Computed values

crystal  space group  functional  remark  volume [Å³/atom]  measured
CaMg5AlIn  C2/c  PBEsol  -  23.2  -
RbKZnGe  Amm2  vdW-DF2  -  36.0  -
orthorhombic calcium titanium oxide  -  MACE-MPA-0 (machine-learned potential)  -  11.5  volume 11.17 Å³/atom (diffraction)
CoCuSn3  P6_3mc  r²SCAN  -  19.3  -
Ca2AgInSe4  I-42m  N12  -  31.0  -
YbAl3 (ytterbium trialuminide)  Pm-3m  PET-OMat-S (machine-learned potential)  -  18.7  -
K2LaReN4  I-4  PET-OMat-S (machine-learned potential)  doubtful: it relaxed to a cell whose proportions differ from the given one's by over 8%  21.2  -
CaMn4Ge6  I-42m  PBEsol  -  15.8  -
NdRu2P2  I4/mmm  SevenNet-0 (machine-learned potential)  not the ground state  16.7  -
Na2TiTeO6  R3  HSE06  -  12.4  -
Na5CuAs2  C2/m  PBEsol  -  22.3  -
Ti2Co3IrPt2  C2/m  MACE-MPA-0 (machine-learned potential)  -  13.6  -
La4CoBi2  Cmmm  r²SCAN  -  30.9  -
AuBiTe3  Cmc2_1  PET-OMAD-S+D3(BJ) (machine-learned potential)  -  32.3  -
TiSnS3Se  Cm  rVV10  -  22.9  -
Ta2Mo4BC3  Amm2  PET-MAD-S 1.6 (machine-learned potential)  -  11.4  -
InAl4N2P3  R3m  PBEsol  -  17.2  -
NpO (neptunium(II) oxide)  Fm-3m  SevenNet-l3i5 (machine-learned potential)  -  14.3  -
HgZnS2  Pna21  Stillinger-Weber (force field)  -  22.3  -
V2SiN2S2  P-6m2  PBEsol  -  11.3  -
Nb2Pt2Ag3Pd5  Cm  PET-MAD-S 1.6 (machine-learned potential)  -  15.9  -
CaMgLa4Se6  P2/m  PBEsol  -  25.9  -
Ba2Ag6As5  I4/mmm  SevenNet-l3i5 (machine-learned potential)  -  23.4  -
Cs3NaAu2As2  Pm  HSE06  -  35.7  -